First-principles data

## Nb2AlC MAX phase (P63/mmc)
LAK results
lattice constant a: 3.126 Å
lattice constant c: 14.034 Å
experimental value: a = 3.1, c = 13.8 Å (MAX phase)

## 1T-TiSe₂
r²SCANh results
lattice constant a: 3.567 Å
lattice constant c: 6.323 Å
experimental value: a = 3.527, c = 5.994 Å (1T, normal (high-temperature) phase)

## CeMoO₄Cl (Pc, #7)
revPBE+D3 results
lattice constant a: 9.582 Å
lattice constant b: 5.845 Å
lattice constant c: 7.761 Å
cell angle β: 90.10 degrees

## cubanite (CuFe₂S₃)
rVV10 results
lattice constant a: 6.257 Å
lattice constant b: 10.998 Å
lattice constant c: 6.363 Å
experimental value: a = 6.23, b = 11.12, c = 6.46 Å (diffraction, on the paper's own axes)

## Pb₄V₂O₄(Se₂O₅)(SeO₃)₄ (Fdd2, #43)
PBE+U results
lattice constant a: 12.373 Å
lattice constant b: 26.081 Å
lattice constant c: 13.604 Å
experimental value: a = 12.215, b = 25.029 Å (single crystal, 296 K, single-crystal X-ray diffraction, on the paper's own axes)

## ZrIrSn (P6̄2c, #190)
SCAN results
lattice constant a: 7.295 Å
lattice constant c: 7.399 Å
experimental value: a = 7.321, c = 7.322 Å (single crystal, single-crystal X-ray diffraction)

## EuAuSb (P6₃/mmc, #194)
BLYP results
lattice constant a: 4.834 Å
lattice constant c: 8.763 Å
experimental value: a = 4.671 Å (X-ray diffraction)

## MnGeP₂ (I4̄2d, #122)
r²SCAN+D4 results
lattice constant a: 5.556 Å
lattice constant c: 10.532 Å